CdTiN2 (I-42d) by HSE (remark: doubtful: it includes the strain energy of another functional's geometry) → ΔH_f -0.8 eV per atom
TlI-type tin(II) sulfide by HSE → atomic volume 24 Å³/atom; vs observed: SnS (Pnma): volume 24.54 Å³/atom (diffraction)
hexagonal Sr4PdCuZn2 (P-6m2) by HSE06+D3(BJ) → computed E_gap 0.0 eV
MnAt2 (C2/m) by r2SCAN+rVV10 → magnetic moment 0.0 μB per atom
monoclinic ZrHfPd2Si4 (Pm) by WC → atomic volume 16 Å³/atom
rhombohedral RbBe4P3 (R-3m) by MACE-MPA-0 (machine-learned potential) → min. optical phonon freq. at Γ (imag. as negative) 71.04 1/cm
monoclinic SrCF (C2/m), (001) biaxial strain, ε = -3% by r²SCAN → E_strained − E_unstrained 11.39 meV/atom, mean in-plane stress (negative in compression) -3.391 GPa
monoclinic As (arsenic) (C2/m) by r2SCAN+rVV10 → atomic volume 22 Å³/atom; vs observed: As (R-3m): volume 21.30 Å³/atom (4 K, diffraction)
tetragonal Hf4Pt4TlInSb2 (I-4) by r²SCAN → atomic volume 21 Å³/atom
CoCuAl2 (Cmme) by HSEsol+SOC → N(E) within ~0.2 eV of E_F 0.067 states/eV per atom
cubic BaMoSe3 (Pm-3m) by GGA-PBEsol → atomic volume 25 Å³/atom
Mg3Hg2STe4 (R3m), +3% uniaxial strain along [1-100], other dimensions held by GGA-PBEsol → computed E_gap 0.3 eV
monoclinic Mg2TaN3 (C2/m) by AM05 → computed direct band gap 1.454 eV
trigonal PbHg2Se2Te (P3m1) by PET-OMAD-S (machine-learned potential) → min. optical phonon freq. at Γ (imag. as negative) -52.58 1/cm
monoclinic H8Mn3P2O12 (P2_1/c) by PBEsol+DMFT (remark: not the ground state) → largest long-lived d-shell local moment in the paramagnetic state 4.880 μ_B, max. instantaneous d moment 4.892 μ_B
Hf4Zr4Mo3WIr4 (P-43m) by optB88-vdW → N(E) within ~0.4 eV of E_F 0.763 states/eV per atom